Computed values

compound  symmetry  system  experiment  functional  result
Cd₄SSe₃  R3m  -  -  DFT-LDA  computed direct gap Eg,dir 0.405 eV
Ru₂CuAl  Pmmm  -  -  LAK  ΔEf -0.12 eV/atom
CaLaAg4  Imm2  -  -  r2SCAN meta-GGA  electronic density of states near the Fermi level (within about 0.2 eV) 0.577 states/eV per atom
MgZr₂Si  P4/mmm  -  -  SG4  electronic density of states near the Fermi level (within about 0.2 eV) 0.867 states/eV per atom; Fermi velocity averaged over the Fermi surface 3.669 10⁵ m/s
Zn₃TeS₂  I2₁2₁2₁  -  -  mTASK  computed Eg 2.38 eV
GaAlSb₂  R3m  (0001)-plane biaxial strain: +1.2%  -  DFT (PBEsol)  strain energy Es 2.552 meV/atom; mean biaxial stress (tension positive) 1.337 GPa
Heusler LiAg₂In  Fm3̄m  -  -  HISS  computed Eg 0.00 eV
sulphur trioxide (SO₃)  P2₁/c  shear strain of +4.5% between the [001] and [010] directions  -  rVV10  strain energy Es 0.646 meV/atom; shearing stress (τ) 0.350 GPa
GdCo₂Si₂  I4/mmm  -  -  DFT (PBEsol)  magnetic moment 0.00 Bohr magnetons per atom
La3LuSe4F4  Imm2  -  -  r2SCAN meta-GGA  average volume per atom 25.2 Å^3/atom
SrCa₃Bi₆  C2  -  -  MACE-MPA-0 (machine-learned potential)  average volume per atom 34.5 Å^3/atom
Ca3Mg2Cu2As4  P-3m1  -  -  PET-OMAD-S (machine-learned potential)  ΔEf -0.87 eV/atom
La₄Sc  R3̄m  under 1 GPa pressure  -  HSE03  computed Eg 0.00 eV
Zr2VW  R-3m  -  -  r2SCAN meta-GGA  electronic density of states near the Fermi level (within about 0.4 eV) 1.188 states/eV per atom; largest single-site spin moment (m_max) 2.493 μ_B
NbNi₃  Pmmn  (010)-plane biaxial strain: -1.6%  unstrained NbNi3 (Pmmn): volume 12.32 Å³/atom (diffraction)  r2SCAN+SOC  average volume per atom 11.8 Å^3/atom
MgHg₂Zn₂Se₅  Imm2  -  -  r2SCAN meta-GGA  average volume per atom 26.0 Å^3/atom